Calculated properties

rhombohedral BiI$_3$, two-dimensional crystal, 2L; PBE+D3(BJ); electron affinity (EA) 3.93 eV
ordered Zr$_{1.5}$Ti$_{0.5}$N [Amm2], (010) surface plane, 3.8-Å-thick slab; PBEsol; electronic density of states near the Fermi level (within about 0.2 eV) 0.872 states/eV per atom
InSbNi$_2$O$_6$ [R3]; TPSS (remark: not the ground state); largest atomic spin magnetic moment 1.612 μB; vs lab value: ordered moment 1.89 μB (for Ni, at 1.7 K, by neutron diffraction, on a powder)
ordered InTe$_{0.75}$S$_{0.25}$, two-dimensional crystal; PBE+D3(BJ); mixing energy relative to isostructural InS and InTe sheets 7.673 meV per atom
As$_2$O$_3$ [Fdd2], two-dimensional crystal, 2L; PBE+D3(BJ); computed band gap 3.76 eV; vs lab value: bulk As2O3 (phase not stated): band gap 4.0 eV
CuPt-ordered In$_{0.5}$Ga$_{0.5}$Sb, (11$\bar{2}$0) surface plane, 8.9-Å-thick slab; LDA; mean nearest-neighbor separation 2.664 angstrom; film thickness (nucleus to nucleus) 7.572 angstrom; smallest interatomic separation 2.613 angstrom
InSb, (110) surface plane, 18.4-Å-thick slab; PBEsol; E$_{surf}$ 0.44 J m-2
PbBr$_2$ [Cmce], two-dimensional crystal, layer number N = 1; HSE06@PBE; computed band gap 3.61 eV; vs lab value: bulk PbBr2 (Pnma): optical gap 3.93 eV (8 K, two-photon excitation spectroscopy)